Formula  Space group  System  Functional  Remark  E_vac − EF [eV]  expt.
SnPtS2Se2  -  Bi on the Se site in a sheet, 25% Bi  DFT (LDA)  doubtful  5.85  -
hcp technetium (10-10) surface  P6_3/mmc  7.1 Å film  DFT-PBE  -  4.48  Tc (P63/mmc): work function 4.58 eV (polycrystal)
WC-type NbN  P-6m2  (11-20) surface, 5.9 Å film  DFT-PBE  -  3.59  NbN (phase not stated): work function 3.92 eV
Ga3N2As  I-4m2  (100) surface, 5.3 Å film  PBE+D3  -  4.17  -
tellurium (Te)  -  (100)-oriented slab, about 11 Å thick  WC  -  4.65  -
PdCrSb2  -  (10-10) film, about 7 Å thick  DFT-PBE  -  4.65  -
PtSTe  P6_3mc  two-dimensional (2D) nanosheet, 2 layers  DFT (LDA)  doubtful  4.52  -
V2CO (11-20) surface  R-3m  7.3 Å film  DFT (LDA)  -  4.29  -
L11 PtAg (10-10) surface  R-3m  4.9 Å film  DFT-PBEsol  -  5.33  -
HfZr2N3  I4/mmm  (001) surface, 20.4 Å film  DFT-PBEsol  -  2.17  -
YNi2Si2  I4/mmm  (100) surface, 7.9 Å film  DFT-r2SCAN  -  4.25  -
Ir2Co3 (001) surface  Immm  19.4 Å film  DFT-PBE  -  4.87  -
HfZrN2 (110) surface  P4/mmm  6.9 Å film  DFT-PBEsol  -  2.27  -
antimony arsenide (SbAs)  R3m  (11-20) surface, 4.0 Å film  DFT-PBE  -  4.37  -
Mn2SSe  P3m1  (11-20) surface, 6.0 Å film  DFT-PBEsol  not the ground state  4.98  -
AgPb  -  (110)-oriented slab, about 13 Å thick, with Au for the outermost Ag  DFT-PBE  -  4.05  -
VSnS4  P2/m  sheet, 3 layers  DFT-r2SCAN  doubtful  6.28  -
Sn2SSe2Te  Pm  two-dimensional (2D) nanosheet, 1 layer  rev-vdW-DF2  doubtful  5.55  -
half-Heusler YNiBi (110) surface  F-43m  11.3 Å film  DFT-PBEsol  -  3.65  -
GeSb2Se4  R3m  two-dimensional (2D) nanosheet, 1 layer  LDA+SOC  doubtful  5.76  -
WSiC2 (10-10) surface  P6_3mc  5.4 Å film  DFT-PBE  -  4.67  -
TaMoC2 (11-20) surface  P-6m2  8.9 Å film  DFT-PBEsol  -  4.13  -
bcc potassium metal (110) surface  -  3.7 Å film  vdW-DF2  doubtful: the k-mesh, or the interpolation on it, may be too coarse  1.51  work function 2.39 eV (single crystal, (110) face)
VNbC2 (10-10) surface  R-3m  4.4 Å film  DFT-PBE  -  4.38  -
NiSi2  Fm-3m  (111) surface, 15.7 Å film  DFT-PBE  -  4.61  NiSi2 (Fm-3m): work function 5.03 eV
Ta3Ge4Si2 (001) surface  C2  13.4 Å film  optB86b-vdW  -  4.47  -
Nb3Au2  -  (001)-oriented slab, about 8 Å thick, with Cd for the outermost Au  DFT-PBEsol  -  4.19  -
Au3Ag (010) surface  C2/m  8.6 Å film  PW91  -  4.56  -
elemental silver (Ag)  Fm-3m  (111) surface, 12.0 Å film  DFT-PBEsol  -  4.55  work function 4.56 eV (fcc, single crystal, (111) face)
W2Mo3 (100) surface  C2/m  12.8 Å film  DFT-PBEsol  -  4.21  -
In  Im-3m  (110) surface, 5.4 Å film  DFT-PBE  -  4.03  In (I4/mmm): work function 4.2 eV
LaFeSi  P4/nmm  (100) surface, 10.1 Å film  vdW-DF-C09  -  2.92  LaFeSi (P4/nmm): work function 3.2 eV (powder)